DFT results

* Ir7Zn (space group Fm-3m): SOGGA formation energy per atom -0.02 eV atom⁻¹
* Cs2TiBr6 (space group Fm-3m), on the lattice of Cs2ZrBr6: DFT-r2SCAN static εr 7.1
* trigonal Ca3N2 (space group P-3m1): TPSSh mean atomic volume 17.4 Å³/atom
* rhombohedral InBNAs (space group R3m): DFT-PBEsol elastic stiffness constant C33 294.2 GPa, elastic stiffness constant C44 44.33 GPa, VRH Poisson's ratio 0.269, polycrystalline longitudinal sound velocity 5.888 km s⁻¹, S-wave velocity of the polycrystalline material 3.309 km s⁻¹, Debye temperature from elastic constants 446.8 K
* Ti2SnS6 (space group P-3m1): DFT-PBEsol (remark: doubtful: the gap is so narrow that the bands may be inverted) effective mass of electrons 0.67 m_e
* orthorhombic SrSi (space group Pnma): DFT-r2SCAN mean atomic volume 27.6 Å³/atom; vs lab value: SrSi (Cmcm): volume 27.64 Å³/atom (diffraction)
* orthorhombic V5Ni (space group Cmmm), at a pressure of 3 GPa: PET-OMat-S (machine-learned potential) lowest optical-branch frequency at the BZ center (negative for an imaginary mode) 146.7 cm^-1
* rhombohedral LiAgBiAsO6 (space group R3): WC (remark: doubtful: it includes the strain energy of another functional's geometry) ΔH_mix relative to Ag2BiAsO6 (C2) and Li2BiAsO6 (C2) 4.175 meV/atom
* tetragonal HfPd (space group P4/nmm): DFT-HSE06 formation energy per atom -0.73 eV atom⁻¹; vs lab value: HfPd (Cmcm): formation enthalpy -134.8 kJ/mol (high-temperature mixing calorimetry at 1400 K)
* triclinic CdPb5S2Se4 (space group P1): MACE-MPA-0 (machine-learned potential) bulk elastic modulus 20 GPa
* La2Ge2Se (space group R-3m), at 6 GPa: DFT-HSE06 calculated Eg 0.00 eV
* monoclinic CsH2P (space group Cm): DFT-r2SCAN effective mass of electrons 0.89 m_e
* orthorhombic LuWO4 (space group Cmmm): r²SCAN-L (remark: doubtful: a missing or small moment may come from starting with too little spin, or none) calculated Eg 0.00 eV
* orthorhombic CdMg2S2Se (space group Imm2): PET-OMat-S (machine-learned potential) mean atomic volume 25.2 Å³/atom
* trigonal InAlN2 (space group P3m1), uniaxial ε_[0001] = +1.5%, ε⊥ = 0: PET-OMat-S (machine-learned potential) strain-induced change in total energy 2.661 meV/atom, uniaxial stress (+ tensile, − compressive) 4.316 GPa
* GaAlNP (space group P3m1), -1.5% uniaxial strain along [11-20]: SevenNet-l3i5 (machine-learned potential) lowest optical-branch frequency at the BZ center (negative for an imaginary mode) 61.74 cm^-1